First-principles data

Formula; Symmetry; Case; lab value; Functional; Remark; Result
C1 Hf3 N3 Ti1; P4mm, no. 99; -; -; PET-OMAD-S (machine-learned potential); -; bulk modulus 248 GPa
rhombohedral aluminum carbide; -; sheared by +3.6% between the [0001] and [11-20] axes; -; r2SCAN; -; "mean distance to the nearest neighbour 1.958 Å; shortest distance from Al to its first shell of neighbours 1.915 Å; longest distance from Al to its first shell of neighbours 2.160 Å"
Al3 Ga1 Sb4; R3m, no. 160; -; -; r2SCAN; without LO-TO splitting; highest zone-center phonon frequency 329 cm⁻¹
Ca1 Ir2 Zr1; P4/mmm, no. 123; -; -; r2SCAN; doubtful; "density of states within about 0.2 eV of the Fermi level 0.366 states/eV per atom; mean Fermi velocity 5.635 10⁵ m/s"
Ba2 Bi1 O6; Fm-3m, no. 225; -; -; r2SCAN; -; formation energy -1.3 eV per atom
S1 Sc2 Se1; P63/mmc, no. 194; -; -; HSE06; without LO-TO splitting; highest zone-center phonon frequency 369 cm⁻¹
Be1 Pb3 S4; I-42m, no. 121; -; -; PET-OMAD-S (machine-learned potential); -; volume 28 Å³ per atom
Bi5 O12 Sb1 W1; P1, no. 1; -; -; PBEsol; -; "hole mass (harmonic mean over directions) 1.015 m_e; shear modulus (Hill average) 28.95 GPa; Young's modulus (Hill average) 77.38 GPa; highest zone-centre vibration of the computed cell 800.8 cm⁻¹; energy of mixing from Bi6WO12 and Sb6WO12 in the R-3 structure -2.553 meV/atom; Poisson's ratio (Hill average) 0.337"
niobium disulfide; R-3m, no. 166; -1% (0001) biaxial strain; unstrained NbS2 (3-layer polytype, R3m): highest zone-centre phonon = 450 cm⁻¹ (Raman spectroscopy); r2SCAN+D3(BJ); without LO-TO splitting; highest zone-center phonon frequency 410 cm⁻¹
silver indium telluride; R3m, no. 160; -; "AgInTe2 (I-42d): longitudinal speed of sound = 3.125 km/s (polycrystal, 295 K, ultrasonic pulse-echo); AgInTe2 (diamond-like, I-42d): transverse speed of sound = 1.516 km/s (ceramic, ultrasonic resonance interference)"; PET-OMAD-S (machine-learned potential); -; "shear modulus (Hill average) 10.32 GPa; Young's modulus (Hill average) 28.49 GPa; energy relative to the I-42d structure 47.77 meV/atom; Poisson's ratio (Hill average) 0.381; longitudinal speed of sound in a polycrystal 2.998 km/s; transverse speed of sound in a polycrystal 1.316 km/s"
Pb1 Sn1; Pmma, no. 51; -; -; MS0; -; "density of states within about 0.2 eV of the Fermi level 0.177 states/eV per atom; mean Fermi velocity 6.961 10⁵ m/s"
SrAgLiGe2; I-4m2; on the lattice of SrAgCuGe2; -; HSE06; -; lowest optical phonon at the zone centre (negative if imaginary) 80.92 cm⁻¹
La2 P4 Sc1 Zr1; P2/m, no. 10; -; -; revTPSS; -; calculated band gap 0.0 eV
Ga2 Ge2 Lu1; I4/mmm, no. 139; -; -; LDA; doubtful: it includes the strain energy of another functional's geometry; formation energy -0.1 eV per atom
ScPtAs; F-43m; -; -; HSE06; -; calculated band gap 0.2 eV
Ga3 In1 Se1 Te3; P3m1, no. 156; +1.5% equibiaxial strain in (0001), other strain components zero; -; r2SCAN+D3(BJ); -; "mean distance to the nearest neighbour 2.601 Å; shortest distance from Se to its first shell of neighbours 2.668 Å; longest distance from Se to its first shell of neighbours 2.668 Å"
Ba2 Cu1 Sn2 Zn1; P-6m2, no. 187; -; -; PBEsol; -; resistivity at 300 K 36 μΩ cm
Br4 Cs1 H2 Rb1; I422, no. 97; -; -; WC; -; lowest optical phonon at the zone centre (negative if imaginary) 28.28 cm⁻¹
Pt2 S3 Se3 Zr1; Cm, no. 8; -; -; r2SCAN+D3(BJ); -; mean distance from the Zr site to its 6 nearest neighbours 2.636 Å
Cl1 H2 S2 Y1; P21/m, no. 11; -; -; BEEF-vdW; -; formation energy -1.2 eV per atom
Au1 P1 S1 Se1; P1, no. 1; -; -; HSE06+D3(BJ); -; mean electron effective mass 0.28 electron masses
LiLuZn; P-62m; -; -; SevenNet-l3i5 (machine-learned potential); -; formation energy -0.2 eV per atom
Br3 Cl1 Cs1 O1 V1; P1, no. 1; -; -; rVV10; -; volume 29 Å³ per atom
Ba2 S1 Te1; R3m, no. 160; -; -; mBEEF; -; volume 51 Å³ per atom